compound  symmetry  measured  theory  result
Ga2Ho (10-11) surface  P6/mmm  -  the study of adsorption in HSE06 (starting from r²SCAN's structures)  adsorption energy of H by HSE06 -0.50 eV
RbSb  P21/c  RbSb (P212121): formation enthalpy -100 kJ/mol (298.15 K, National Bureau of Standards selected value)  r²SCAN+rVV10  energy of formation -0.57 eV per atom
SnSc4Se3  I4/mmm  -  r²SCAN+rVV10  density 5.17 g/cm³; energy above competing phases 50 meV/atom; cohesive energy 5.11 eV/atom; states at Fermi level 0.43 per eV per atom
Ag5Hg2In5S12O48 (0 0 1) surface  P2/m  -  DFT-r2SCAN  surface energy 0.43 J/m²